Calculated properties

compound, space group, case, functional, remark, highest-frequency Γ mode without LO–TO splitting [cm^-1], measured
TaRu2, "P-6m2, hexagonal", -, GGA-PBEsol, without LO-TO splitting, 264, -
MgLa2GaN, P4/mmm, -, SevenNet-l3i5 (machine-learned potential), without LO-TO splitting, 401, -
CaOsPtSi2, I-4m2, -, MACE-MPA-0 (machine-learned potential), without LO-TO splitting, 375, -
LaHgHfBi3, P21/m, -, GGA-PBEsol, without LO-TO splitting, 138, -
BaPt4In, "F-43m, cubic", -, GGA-PBEsol, without LO-TO splitting, 204, -
NbS2IBr, P-1, -, HSE06+D3, without LO-TO splitting, 613, -
AuBiW2O8, "I-4, tetragonal", -, GGA-PBEsol, without LO-TO splitting, 873, -
WCuAl, Fmmm, -, GGA-PBEsol, without LO-TO splitting, 368, -
AgZn2Al, "Pmmn, orthorhombic", -, GGA-PBEsol, without LO-TO splitting, 275, -
Ga6N5As, P31m, -, GFN1-xTB (tight binding), without LO-TO splitting, 463, -
Ag3BiS4, "I-42m, tetragonal", -, BEEF-vdW, without LO-TO splitting, 238, -
B2ClBr5, Pm, -, rVV10, without LO-TO splitting, 848, -
MgCu2Sn, "P4/mmm, tetragonal", -, PET-OMAD-S (machine-learned potential), without LO-TO splitting, 273, -
MgCd2PbSSe3, "Pm, monoclinic", -, r²SCAN, without LO-TO splitting, 353, -
alpha-CO, "P213, cubic", at 1 GPa, LDA, without LO-TO splitting, 2148, CO (P213) at ambient pressure: highest zone-centre phonon 2139 cm⁻¹ (Raman scattering)
ordered Sc0.5Al0.5N, "P3m1, trigonal", at 2.5 GPa, GGA-PBEsol, without LO-TO splitting, 671, -